Computed values

Crystal & Symmetry & Method & Result & observed \\
\hline
spinel MnFe2O4 & - & r²SCAN & lattice constant a 8.459 Å & a = 8.511 Å (spinel) \\
K2Ce(PO4)2 & I41/amd & LAK & lattice constant a 6.872 Å; lattice constant c 17.708 Å & a = 7.032, c = 16.68 Å (diffraction) \\
ThS & Fm-3m & HSE & lattice constant a 5.687 Å & a = 5.685 Å (NaCl type, 298 K) \\
Ba6SbB3S12 & #14 & vdW-DF2 & lattice constant a 13.295 Å; lattice constant b 21.630 Å; lattice constant c 8.736 Å; cell angle β 102.20 degrees & - \\
Heusler Co2TiAl & Fm-3m & vdW-DF3-opt2 & lattice constant a 5.789 Å & a = 5.847 Å \\
Tl2Hg3S4 & #15 & revPBE+D3 & lattice constant a 11.432 Å; lattice constant b 6.773 Å; lattice constant c 12.917 Å; cell angle β 114.98 degrees & - \\
H3PO4 & #14 & r2SCANh & lattice constant a 5.756 Å; lattice constant b 4.783 Å; lattice constant c 11.672 Å; cell angle β 95.84 degrees & - \\
LuAu2 & #139 & MS2 & lattice constant a 3.616 Å; lattice constant c 8.863 Å & a = 3.623, c = 8.875 Å (MoSi2 type) \\
CuHg(SeO3)2 & #14 & MS2 & lattice constant a 7.567 Å; lattice constant b 10.615 Å; lattice constant c 7.463 Å; cell angle β 94.68 degrees & - \\
Rb3Ti3O(PO4)3(P2O7) & #29 & LAK & lattice constant a 18.303 Å; lattice constant b 6.329 Å; lattice constant c 14.827 Å & a = 18.297, b = 6.304, c = 14.794 Å (orthorhombic, single crystal, 296.15 K, single-crystal XRD, on the paper's own axes) \\
RhPb & P6/mmm & revPBE & lattice constant a 5.786 Å; lattice constant c 4.547 Å & a = 5.678, c = 4.428 Å (diffraction) \\
rock-salt PbSe & Fm-3m & RPBE & lattice constant a 6.296 Å & a = 6.124 Å (halite, 298 K) \\
GdPt2 & #227 & r2SCANh & lattice constant a 7.664 Å & a = 7.635 Å (MgCu2 type, X-ray diffraction) \\
Tb4GaSbS9 & #41 & GGA-PBEsol & lattice constant a 13.385 Å; lattice constant b 13.648 Å; lattice constant c 13.955 Å & a = 13.53, b = 13.85, c = 14.05 Å (293 K, diffraction, on the paper's own axes) \\
Cs2AgSbCl6 double perovskite & #225 & r2SCANh & lattice constant a 10.703 Å & a = 10.713 Å (powder X-ray diffraction) \\
KInS2 & C2/c & GGA-PBEsol & lattice constant a 10.986 Å; lattice constant b 10.985 Å; lattice constant c 14.968 Å; cell angle β 100.62 degrees & - \\